BaZr(BO3)2 (barium zirconium borate) in R-3
functional: HSE06 hybrid DFT
ΔEf: -3.1 eV per atom

FeCo3Ga4 in P4/mmm
functional: r2SCAN meta-GGA
ΔEf: -0.1 eV per atom

MoBe4Cd3Sn8P16 in I-4
functional: r2SCAN meta-GGA
ΔEf: -0.1 eV per atom

Sr2CuIn3 in Cm
functional: r²SCAN+rVV10
ΔEf: -0.4 eV per atom

NiAl2O4 (nickel(II) aluminate) in Pnma
functional: r²SCAN+U
ΔEf: -2.7 eV per atom
experiment: NiAl2O4 (Fd-3m): formation enthalpy = -459.25 kcal/mol, or -2.845 eV/atom (298 K)

BiTeO4 in Cc
functional: HSE06+D3
ΔEf: -1.2 eV per atom

In3 S2 Sb1 in Cc
functional: r²SCAN+rVV10
ΔEf: -0.4 eV per atom

Ni6 Si2 Tm3 in Im-3m
functional: r2SCAN meta-GGA
ΔEf: -0.7 eV per atom

As1 Cu1 Mg1 in P4/nmm
functional: r2SCAN meta-GGA
ΔEf: -0.4 eV per atom

B1 Y1 in R-3m
functional: r²SCAN+D4
ΔEf: -0.4 eV per atom

Rb24Pb7SbF48 in P1
functional: r2SCAN meta-GGA
ΔEf: -2.7 eV per atom

Ge1 Nd5 S4 in I4/m
functional: r²SCAN+rVV10
ΔEf: -2.1 eV per atom

Cs2 Ge1 Hg1 Te4 in I-42m
functional: r²SCAN+rVV10
ΔEf: -0.7 eV per atom

LiNiVO4 (lithium nickel vanadate) in P4322
functional: r²SCAN+U
ΔEf: -2.1 eV per atom

LaPd2Ge2 in I4/mmm
functional: r2SCAN meta-GGA
ΔEf: -0.9 eV per atom

triclinic CaGe2O5
functional: r2SCAN meta-GGA
ΔEf: -2.3 eV per atom

Bi2 Cd1 Te4 in R-3m, spin-unpolarized
functional: r²SCAN+rVV10
ΔEf: -0.3 eV per atom

Ce1 N6 Ti4 in Cmcm
functional: r2SCAN meta-GGA
ΔEf: -1.8 eV per atom

Al2 Ba2 I1 in P63/mmc
functional: r2SCAN meta-GGA
ΔEf: -0.9 eV per atom

As2Se3 (diarsenic triselenide) in R-3m, spin-unpolarized
functional: r²SCAN+rVV10
ΔEf: -0.1 eV per atom
experiment: As2Se3 (P21/c): formation enthalpy = -85.9 kJ/mol (at 298 K, by fluorine combustion calorimetry)

Ba1 Pd2 Sb1 in Pnma
functional: r2SCAN meta-GGA
ΔEf: -0.8 eV per atom

Ba2 Mo1 Np1 O6 in I4/m
functional: r2SCAN meta-GGA
ΔEf: -3.0 eV per atom

Bi1 I2 La1 O2 in Pmma
functional: optB86b-vdW
ΔEf: -2.0 eV per atom

O5 Sc2 Ti1 in Cmc21
functional: r²SCAN+U
ΔEf: -3.7 eV per atom

Al1 Ba2 Ge2 in C2/m
functional: r2SCAN meta-GGA
ΔEf: -0.6 eV per atom

In1 Ni2 Sc2 in P4/mbm
functional: r2SCAN meta-GGA
ΔEf: -0.5 eV per atom

Li2SiO3 in Cmc21
functional: r2SCAN meta-GGA
ΔEf: -2.7 eV per atom
experiment: formation enthalpy = -1648.1 kJ/mol (298 K)

Ti4Cu2In5 in P2/m
functional: r2SCAN meta-GGA
ΔEf: -0.2 eV per atom

Fe5 Ge2 in C2/m
functional: r2SCAN meta-GGA
ΔEf: 0.0 eV per atom

SrP2O6 (strontium metaphosphate) in P21/c
functional: HSE06 hybrid DFT
ΔEf: -2.6 eV per atom
experiment: SrP2O6 (phase not stated): formation enthalpy = -587.5 kcal/mol, or -2.831 eV/atom (derived from vapour pressure data, Knudsen effusion)

Al2 C1 N2 Ti5 in R3m
functional: r2SCAN meta-GGA
ΔEf: -1.2 eV per atom

Hg6Tl2Te in Fmmm
functional: r2SCAN meta-GGA
ΔEf: -0.1 eV per atom